First-principles data

Compound; Symmetry; Case; Method; Remark; Average volume per atom [A^3/atom]; observed
Ba2Sc2O5; P4/mmm; at 6 GPa; PET-OMat-S (machine-learned potential); -; 15.3; -
LaTaO4; No. 88; pressure: 15 GPa; HSE06; -; 12.6; LaTaO4 (Cmc21) at ambient pressure: volume = 13.70 Å³/atom (diffraction)
CuCo; No. 51; -; EAM (force field); -; 11.5; -
Ba2Mg4PbSn3; No. 115; -; MS2; -; 29.2; -
Ba2LiAg3In4; No. 115; -; r2SCAN; -; 27.1; -
SrNiMnGe2; No. 119; -0.5% (110) biaxial strain; MACE-MPA-0 (machine-learned potential); -; 18.6; -
WVSi3C5; No. 156; -; r2SCAN; -; 11.1; -
Mn4Bi3; No. 12; -; r2SCAN; doubtful; 23.1; -
LaZnSbS; R-3m; -; PBEsol; -; 26.0; -
ordered NbMo2.5W2.5; No. 13; -; PBEsol; -; 15.8; -
Rb2SiSb2; No. 72; -0.5% (010) biaxial strain; r2SCAN+D3(BJ)-ATM; -; 38.2; -
CsRbNiCl5; Imm2; -; HSE06; -; 32.8; -